When monoclinic Ba2BiTe (C2/m) is calculated with r²SCAN+rVV10 (remark: without spin-orbit coupling), the calculated energy band gap is 0.07 eV.
When tetragonal CuCd2AlTe4 (I-4) is calculated with HSE06 with spin-orbit coupling, the calculated energy band gap is 1.54 eV.
When (ClO2)PF6 (C2/c) is calculated with r²SCAN+rVV10, the calculated energy band gap is 2.19 eV.
When monoclinic Ag3PSe4 (C2) is calculated with r²SCAN+rVV10, the calculated energy band gap is 1.12 eV.
We ran HSE06 on β-As2Te3 (R-3m) and found that its calculated energy band gap is 0.53 eV. In the lab, As2Te3 (monoclinic, C2/m) shows a band gap of 1.0 eV (0 K).
We ran r²SCAN+U+rVV10 on cubic Rb2CuScCl6 (Fm-3m) and found that its calculated energy band gap is 2.90 eV.
We ran r²SCAN on monoclinic LiVO3 (P2_1) and found that its calculated energy band gap is 2.16 eV. As measured, LiVO3 (C2/c) has a band gap of 3.1 eV (powder, 295 K, diffuse reflectance).
We ran HSE06 on orthorhombic TiSnO4 (Cmm2) and found that its calculated energy band gap is 3.61 eV.
We ran HSE06 on tetragonal Cs2Tl2PdSn2Te9 (P4/mbm) and found that its calculated energy band gap is 1.32 eV.
When triclinic ZnHf2Zr3Ta2O16 (P1) is calculated with r²SCAN, the calculated energy band gap is 3.88 eV.
We ran r²SCAN on orthorhombic CuAsTe (Pnma) and found that its calculated energy band gap is 0.00 eV.
When SrAl2Te4 (I422) is calculated with r²SCAN+rVV10, the calculated energy band gap is 1.85 eV.
When orthorhombic Cd4OS3 (Pmn2_1) is calculated with HSE06, the calculated energy band gap is 1.77 eV.
When triclinic Ba2RuC18H18Cl6 (P-1) is calculated with r²SCAN+rVV10, the calculated energy band gap is 1.93 eV.
When GeAs (R3m) is calculated with HSE06, the calculated energy band gap is 0.64 eV. In the lab, GeAs (monoclinic layered, C2/m) shows a band gap of 0.8 eV (single crystal, 77 K, scanning tunnelling spectroscopy).
We ran r²SCANh on Ca3WO6 (P21/c) and found that its calculated energy band gap is 4.51 eV. As measured, it has a band gap of 3.6 eV (powder, diffuse reflectance).
We ran r²SCANh on HgGe5Si2SbAs (Imm2) and found that its calculated energy band gap is 0.00 eV.
When orthorhombic Mg6NbO8 (Cmmm) is calculated with HSE06, the calculated energy band gap is 1.17 eV.
We ran r²SCAN+rVV10 on LiIn2GaAs2Se2 (P-4m2) and found that its calculated energy band gap is 0.90 eV.
When trigonal YZr2Co2NiSb3 (P3m1) is calculated with HSE06, the calculated energy band gap is 0.84 eV.
When trigonal Pb2Bi2Te2Se2S (P-3m1) is calculated with HSE06+D3, the calculated energy band gap is 0.49 eV.
We ran vdW-DF-cx on rhombohedral Cu2Ag2Sn (R-3m) and found that its calculated energy band gap is 0.00 eV.
We ran PBEsol on hexagonal V2Be3Zn (P6_3/mmc) and found that its calculated energy band gap is 0.00 eV.
When CuAuGa2Te4 (I-4) is calculated with HSE06, the calculated energy band gap is 0.84 eV.
When Li7I8 (C2/m) is calculated with r²SCAN+D4, the calculated energy band gap is 1.88 eV.
We ran HSE06+D3 on hexagonal AlS (P6_3/mmc) and found that its calculated energy band gap is 2.00 eV.
We ran HSE06 on triclinic Mg2AsI6Br (P-1) and found that its calculated energy band gap is 3.30 eV.
When trigonal MgAl2BiSbTe (P3m1) is calculated with HSE06, the calculated energy band gap is 1.20 eV.
We ran HSE06 on tetragonal Hg2AuAlTe4 (I-42m) and found that its calculated energy band gap is 0.52 eV.
We ran HSE06 on rhombohedral SnGe2I6 (R-3) and found that its calculated energy band gap is 2.49 eV.
We ran PBEsol on orthorhombic Cs2Ag3 (Immm) and found that its calculated energy band gap is 0.00 eV.
We ran HSE06 on orthorhombic P2O (Cmce) and found that its calculated energy band gap is 0.00 eV.